{"compound": "ScTiSnN", "space_group": "P63mc", "method": "r²SCAN", "density of electronic states g(E) within roughly 0.2 eV on either side of the Fermi level [states/eV per atom]": 0.469}
{"compound": "Rh₂FeTa₃", "space_group": "No. 123", "method": "PBEsol+DMFT", "maximum long-time d-shell magnetic moment in the paramagnetic phase [Bohr magnetons]": 0.551, "maximum equal-time d-shell moment [Bohr magnetons]": 1.796, "quasiparticle mass enhancement": 1.276}
{"compound": "PdSrSiGe₂", "space_group": "No. 42", "method": "WC", "density of electronic states g(E) within roughly 0.4 eV on either side of the Fermi level [states/eV per atom]": 0.340}
{"compound": "MgHgTe2", "space_group": "P3m1", "method": "SG4", "bulk modulus K [GPa]": 39}
{"compound": "V₄C₃", "space_group": "No. 65", "method": "vdW-DF3-opt1", "ΔEf [eV/atom]": -0.59}
{"compound": "aluminum", "space_group": "No. 63", "method": "LDA", "mean atomic volume [Å^3/atom]": 17.0, "measured": "Al (Fm-3m): volume 16.60 Å³/atom (diffraction)"}
{"compound": "Cu₄AgRh", "space_group": "No. 216", "method": "optB86b-vdW", "density of electronic states g(E) within roughly 0.2 eV on either side of the Fermi level [states/eV per atom]": 0.430}
{"compound": "BaIr2Ru", "space_group": "R3m", "system": "on the lattice of BaIr2Ni", "method": "r²SCAN", "remark": "without LO-TO splitting", "top zone-centre optical mode [cm^-1]": 203}